First-principles data

We ran DFT (r2SCAN) on ordered Mg₀.₅Hg₀.₅S (#115) (uniaxial strain ε = -1% along [100]) and found that its V/N is 24.2 Å3/atom. We ran N12 on NaLaTiO4 (P4/nmm) and found that its V/N is 13.1 Å3/atom. We ran DFT (PBEsol) on Mg₂ZnCdO₄ (#82) and found that its V/N is 12.8 Å3/atom. We ran DFT (r2SCAN) on GaAlPBi (#115) and found that its V/N is 25.6 Å3/atom. We ran hybrid DFT (HSE06) on ZnSnAs2 (R3m) and found that its V/N is 25.5 Å3/atom. As measured, ZnSnAs2 (I-42d) has a volume of 25.04 Å³/atom (diffraction). We ran MACE-MPA-0 (machine-learned potential) on La₃Ga₂ (#139) (remark: doubtful: it relaxed to a cell whose proportions differ from the given one's by over 8%) and found that its V/N is 28.9 Å3/atom. When YZr₃N₄ (#221) is calculated with DFT (r2SCAN), the V/N is 12.6 Å3/atom. When BaTaNO2 (P4mm) is calculated with WC, the V/N is 14.0 Å3/atom. We ran N12 on AgAl₃ (#15) and found that its V/N is 16.3 Å3/atom. When ordered ZnS₀.₅Te₀.₅ (#160) is calculated with PET-OMAD-S+D3(BJ) (machine-learned potential), the V/N is 22.7 Å3/atom. When Hg₂PI₂ (#2) is calculated with HSE06+D3(BJ), the V/N is 31.0 Å3/atom. When LiSeO₃F (#12) is calculated with r2SCAN+D3(BJ), the V/N is 13.4 Å3/atom.